Ba2TlSbO6 (R-3) by HSE (remark: doubtful) -> hole mass (harmonic mean over directions) 0.720 m_e
CaSi2O5 (C2/c), on the lattice of CaGe2O5 by HSE -> theoretical band gap 5.47 eV
NbNiSi3 (Cmmm) by PET-OMat-S (machine-learned potential) -> formation energy -0.31 eV/atom
Hf3S4SeTe (P3m1), +1.6% biaxial strain in the (0001) plane by LDA -> density of states within about 0.2 eV of the Fermi level 0.187 states/eV per atom
ordered CdSnAs0.5Sb1.5 (C2), ε_biax = -1.5% in the (100) plane by SG4 -> energy relative to the unstrained cell 2.507 meV/atom, mean in-plane stress, positive in tension -0.787 GPa
CaAg2SnS4 (I222) by PET-OMAD-S (machine-learned potential) (remark: doubtful: it relaxed to a cell whose proportions differ from the given one's by over 8%) -> shear modulus (Hill average) 7.46 GPa, Young's modulus (Hill average) 21.00 GPa, Poisson's ratio (Hill average) 0.407, longitudinal speed of sound in a polycrystal 3.200 km/s, transverse speed of sound in a polycrystal 1.266 km/s, elastic Debye temperature 151.5 K
manganese mononitride (I4/mmm), ε_biax = +1% in the (001) plane by LDA -> mean in-plane stress, positive in tension 5.249 GPa
Hf3IrPdIn3 (P-6) by PET-OMat-S (machine-learned potential) -> volume 20.3 Å³/atom
ordered Ta1.5Nb0.5O3 (P-1), -2.4% axial strain in the [100] direction by r²SCAN -> volume 13.5 Å³/atom
1T-platinum disulfide, [1-100], [0001] shear strain component = +3.38% by GFN1-xTB (tight binding) (remark: doubtful: it relaxed to a cell whose proportions differ from the given one's by over 8%) -> theoretical band gap 0.00 eV; vs experiment: unstrained PtS2 (P-3m1): band gap 0.7 eV (powder, quoted from Hulliger)
AgAlSiO4 (I-4) by LDA -> bulk modulus 93 GPa
Pb4GeS5 (I4), -2.4% biaxial strain in the (001) plane by r2SCAN+rVV10 -> volume 24.1 Å³/atom
Al3 B2 N6 Y1 (P3m1), 10 GPa by r²SCAN -> hole mass (harmonic mean over directions) 0.771 m_e
B2 Co9 Ge4 (I-42m) by BEEF-vdW -> density of states within about 0.4 eV of the Fermi level 0.818 states/eV per atom, spin polarisation near the Fermi level -28.48 %, largest spin moment on one atom 0.657 μB
Ir2 Sc3 Zn1 (P4/mmm) by GGA-PBEsol -> density of states within about 0.2 eV of the Fermi level 0.372 states/eV per atom, shear modulus (Hill average) 68.09 GPa, Young's modulus (Hill average) 174.4 GPa, elastic constant C11 216.5 GPa, elastic constant C12 97.58 GPa, elastic constant C13 98.14 GPa
Br2 F2 Ru1 (Cmmm) by rVV10 (remark: not the ground state) -> shear modulus (Hill average) 14.06 GPa, Young's modulus (Hill average) 35.40 GPa, largest spin moment on one atom 1.208 μB, Poisson's ratio (Hill average) 0.259
Ni1 Zn7 (Fm-3m) by BEEF-vdW -> volume 14.3 Å³/atom
Ag2 F8 Sr1 (I422) by HSE (remark: doubtful: two programs disagree under PBEsol) -> reflectance at 589 nm 5.576 %
Cu1 Na1 O3 Zr1 (Cmcm) by SevenNet-0 (machine-learned potential) -> volume 14.7 Å³/atom
C3 Mo1 Nb1 Ti2 (Cm) by GGA-PBEsol -> density 6.661 g/cm³, mean distance to the nearest neighbour 2.096 Å, lattice constant a 10.02 Å, lattice constant b 3.061 Å, lattice constant c 5.296 Å, β of the conventional cell 100.4 °
Co1 Cu1 Ir1 Ti1 (F-43m), cell parameters taken from TiIrCoAl by GGA-PBEsol -> net magnetic moment 0.14 μB/atom
Ag2 Al1 Zn5 (Pbam) by r²SCAN -> density of states within about 0.4 eV of the Fermi level 0.298 states/eV per atom
FrKLuAgCl6 (F-43m) by SCAN -> formation energy -2.07 eV/atom
Ga2SeS (Cm), -3% uniaxial strain along [100] by GW (G₀W₀@PBEsol) (remark: doubtful: the step to a band edge, which was taken from another method's bands, may not hold here) -> theoretical band gap 2.07 eV